First-principles data

Calculations on La2CoMnO6 (lanthanum cobalt manganese oxide) (space group Fm-3m, no. 225) with DFT (LDA) yield a softest optical mode frequency at q = 0 (negative if unstable) of -141.1 cm-1.
Calculations on Cr2CO (space group R-3m, no. 166) with PET-OMat-S (machine-learned potential) (remark: not the ground state) yield a volume per atom of 10.2 Å³ per atom.
With DFT-PBE, we obtain for CoCuAl2 (space group P4/mmm) (+3% uniaxial strain along [001], other dimensions held) an average nearest-neighbour interatomic distance of 2.526 angstrom, a minimum distance from Al to its nearest neighbors of 2.490 angstrom and a longest Al–neighbour distance in the first coordination sphere of 3.332 angstrom.
With SCAN, we obtain for Mg2PCl (space group P3m1, no. 156) a volume per atom of 21.4 Å³ per atom.
With DFT-PBEsol, we obtain for the Rh-Fe compound RhFe4 (space group R-3m, no. 166) (remark: doubtful) an average nearest-neighbour interatomic distance of 2.490 angstrom and a c-axis lattice parameter of 30.18 angstrom.
Calculations on Ba2TiZrO6 (space group P4/mmm) with PBEsol+U yield a theoretical band-gap energy of 2.21 eV. As measured, Ba2TiZrO6 (alloy, Pm-3m) has a band gap of 3.3 eV (diffuse reflectance).
With DFT (LDA), we obtain for ordered LiTa0.5Nb0.5S3 (space group R3, no. 146) a theoretical direct band gap of 0.870 eV.
Calculations on Sr2HfPbO6 (space group I4/m) with SevenNet-l3i5 (machine-learned potential) (remark: without LO-TO splitting) yield a highest Γ-point phonon frequency of 729 cm-1.
Calculations on Pb3Si5 (lead silicide) (space group Cm, no. 8) with rev-vdW-DF2 yield a density of states within about 0.2 eV of the Fermi energy of 0.335 states/eV per atom.
With SCAN, we obtain for a 2D sheet of GaSe (gallium selenide) an effective mass of electrons of 0.17 m_e.
With DFT-PBEsol, we obtain for Cu2TaNbO6 (space group R3) (at 6 GPa) a length of lattice vector a of 5.127 angstrom, a c-axis lattice parameter of 14.06 angstrom, a theoretical density of 7.737 g cm⁻³ and an average nearest-neighbour interatomic distance of 1.952 angstrom.
Calculations on ScSn2TaO6 (space group Pmm2) with DFT-PBE yield a volume per atom of 14.4 Å³ per atom.
Calculations on a 2D sheet of MoTe2 (molybdenum telluride) (biaxially strained in plane by +1%) with DFT-PBE yield a VBM depth below vacuum of 4.89 eV.
Calculations on TaFe6Si6 (tantalum iron silicide) (space group P6/mmm, no. 191) with PW91 (remark: not the ground state) yield a total magnetic moment per atom of 0.59 μB per atom.
With rev-vdW-DF2, we obtain for alpha-GeS an energy per atom referenced to the Cmcm structure of -39.99 meV/atom.
With DFT (LDA), we obtain for AlNbO4 (space group Cmmm) a bulk modulus of 239 GPa.